[PET-OMat-S (machine-learned potential)] monoclinic AlAs5Ga5N [Pm]: Debye temperature ΘD from the average sound velocity = 345.2 K
[DFT (PBEsol)] orthorhombic Be4CdSSe4 [Imm2]: Debye temperature ΘD from the average sound velocity = 381.3 K
[GFN1-xTB (tight binding)] monoclinic Al8GaInP10 [Cm]: Debye temperature ΘD from the average sound velocity = 427.8 K
[DFT (PBEsol)] rhombohedral BeCdSSe [R3m]: Debye temperature ΘD from the average sound velocity = 294.4 K
[DFT-LDA] Pb2AlNbO6 [P4/mmm]: Debye temperature ΘD from the average sound velocity = 516.0 K
[DFT-LDA] Cd3Bi2S2Cl8 [C2/m]: Debye temperature ΘD from the average sound velocity = 187.7 K
[MACE-MPA-0 (machine-learned potential)] InGa3AlSb5 [Imm2]: Debye temperature ΘD from the average sound velocity = 227.2 K
[DFT (PBE)] tetragonal AlZn2Zr [P4/mmm]: Debye temperature ΘD from the average sound velocity = 426.1 K
[DFT (PBE)] tetragonal Al2AsP [P-4m2]: Debye temperature ΘD from the average sound velocity = 453.6 K
[DFT (PBE)] SiO2 [Pna21]: Debye temperature ΘD from the average sound velocity = 501.8 K; vs experiment: SiO2 (amorphous): Debye temperature 495 K (from elastic constants)
[DFT (PBE)] orthorhombic ZnSiO3 (zinc metasilicate) [Ibam], initial space group: Ibam: Debye temperature ΘD from the average sound velocity = 419.5 K
[DFT (PBE)] hexagonal SiSn [P63/mmc]: Debye temperature ΘD from the average sound velocity = 237.4 K
[DFT (PBE)] trigonal Al2AsSb [P3m1]: Debye temperature ΘD from the average sound velocity = 319.0 K
[DFT (PBE)] alpha-iron: Debye temperature ΘD from the average sound velocity = 475.9 K; vs experiment: Debye temperature 472 K (single crystal, from elastic constants, from low-temperature single-crystal elastic constants)
[r2SCAN meta-GGA] Mg3ZnO4 [P2/m]: Debye temperature ΘD from the average sound velocity = 797.7 K
[PET-OMat-S (machine-learned potential)] monoclinic AsGaIn2P2 [Cm]: Debye temperature ΘD from the average sound velocity = 293.0 K
[PET-OMat-S (machine-learned potential)] open-framework silicon (Si24): Debye temperature ΘD from the average sound velocity = 545.0 K; vs experiment: Si (Fd-3m): Debye temperature 630 K (approximate value)
[DFT (PBE)] fcc cobalt: Debye temperature ΘD from the average sound velocity = 510.9 K; vs experiment: Debye temperature 410 K (cubic)
[MACE-MPA-0 (machine-learned potential)] B3NPAs [Cm]: Debye temperature ΘD from the average sound velocity = 744.9 K
[PBE+U+D3(BJ)-ATM] tetragonal ZrGeO4 (zirconium germanate) [P4/nbm]: Debye temperature ΘD from the average sound velocity = 536.8 K
[DFT (PBE)] hexagonal NbC (niobium carbide) [P63/mmc], with the lattice vectors of NbN: Debye temperature ΘD from the average sound velocity = 618.5 K; vs experiment: unstrained NbC (NaCl type, Fm-3m): Debye temperature 740 K (from elastic constants)
[DFT (PBE)] orthorhombic CdO4Zn3 [Amm2]: Debye temperature ΘD from the average sound velocity = 329.9 K
[EAM (force field)] 4H hexagonal silver, initial symmetry P63/mmc: Debye temperature ΘD from the average sound velocity = 219.8 K; vs experiment: Ag (Fm-3m): Debye temperature 226 K
[SevenNet-0 (machine-learned potential)] trigonal O6Sn2Th [P-31m]: Debye temperature ΘD from the average sound velocity = 385.2 K
[DFT (PBEsol)] monoclinic AlNbO4 (aluminum niobate) [P21]: Debye temperature ΘD from the average sound velocity = 713.0 K
[PET-OMat-S (machine-learned potential)] rhombohedral Al3In2P5 [R3m]: Debye temperature ΘD from the average sound velocity = 395.7 K
[DFT-LDA] MgIn3 [P4/mmm], started as Cmmm: Debye temperature ΘD from the average sound velocity = 156.9 K
[PBE+D3(BJ)] tetragonal Bi2Pd: Debye temperature ΘD from the average sound velocity = 158.6 K; vs experiment: Debye temperature 138 K (tetragonal beta phase, single crystal, calorimetric, relaxation calorimetry)
[r2SCAN meta-GGA] Ru (ruthenium): Debye temperature ΘD from the average sound velocity = 573.5 K; vs experiment: Debye temperature 580 K (A3)
[PET-OMat-S (machine-learned potential)] orthorhombic AlGaPSb [Pmm2]: Debye temperature ΘD from the average sound velocity = 331.8 K
[PET-OMAD-S+D3(BJ) (machine-learned potential)] wurtzite lithium bromide: Debye temperature ΘD from the average sound velocity = 147.4 K; vs experiment: LiBr (NaCl structure, Fm-3m): Debye temperature 249 K (298 K, from elastic constants, from room-temperature elastic constants)
[r2SCAN meta-GGA] rhombohedral AlAsIn3Sb3 [R3m]: Debye temperature ΘD from the average sound velocity = 232.1 K